AlSb [F-43m] by TPSS -> Hill shear modulus 29.55 GPa, Hill-averaged Young's modulus 74.47 GPa, elastic stiffness coefficient c11 79.28 GPa, elastic stiffness coefficient c12 37.96 GPa, elastic stiffness coefficient c44 37.56 GPa [observed: shear modulus = 31.9 GPa, Young's modulus = 79.4 GPa (zincblende, isotropic polycrystal average), C11 = 89.39 GPa (sphalerite, 300 K, ultrasonic wave propagation), C12 = 43.41 GPa (single crystal, 298 K), C44 = 41.6 GPa (cubic ZnS structure)]
Fe3CdSn [R3m] by PET-OMat-S (machine-learned potential) -> Hill shear modulus 32.81 GPa, Hill-averaged Young's modulus 87.63 GPa, elastic stiffness coefficient c11 146.7 GPa, elastic stiffness coefficient c12 85.50 GPa, elastic stiffness coefficient c13 44.40 GPa, elastic stiffness coefficient c33 158.3 GPa